Calculated properties

* L21 MnNi₂Sb: r²SCAN atomic volume 13.7 Å3/atom; vs observed: volume = 13.50 Å³/atom (diffraction)
* FH₅K₆S₄Si₂ in P1, No. 1: HSE06 atomic volume 23.3 Å3/atom